{"compound": "O3-LiVO2", "method": "r2SCAN+rVV10", "remark": "in its own antiferromagnetic order", "magnetic moment [μ_B/atom]": 0.00}
{"compound": "orthoferrite samarium ferrite", "method": "r2SCANh", "remark": "in its own antiferromagnetic order; 4f moments left out", "magnetic moment [μ_B/atom]": 0.00, "observed": "saturation moment per atom 0.0082 μB (orthoferrite, in a saturating field, weak ferromagnetic moment of canted antiferromagnet)"}
{"compound": "cesium manganese tribromide (CsMnBr3)", "space_group": "P6_3/mmc, hexagonal", "method": "PBE+U", "remark": "in its own antiferromagnetic order", "magnetic moment [μ_B/atom]": 0.00}
{"compound": "CeIn3", "space_group": "Pm-3m, cubic", "method": "BEEF-vdW", "remark": "in its own antiferromagnetic order", "magnetic moment [μ_B/atom]": 0.00}
{"compound": "GdPd3", "space_group": "Pm-3m", "method": "r2SCAN0", "magnetic moment [μ_B/atom]": 1.77, "observed": "saturation moment per atom 1.75 μB (cubic AuCu3 type, 1.8 K, isothermal magnetisation)"}
{"compound": "Ce3Al", "space_group": "P63/mmc", "method": "HSE", "magnetic moment [μ_B/atom]": 1.05}
{"compound": "Cs2AgF4", "space_group": "Cmce, orthorhombic", "method": "AM05", "magnetic moment [μ_B/atom]": 0.14, "observed": "saturation moment per atom 0.1143 μB (K2NiF4-type layered perovskite, powder, 5 K, field-magnetization scan)"}
{"compound": "cubic cobalt monoxide", "space_group": "Fm-3m, cubic", "method": "BLYP", "remark": "in its own antiferromagnetic order", "magnetic moment [μ_B/atom]": 0.00}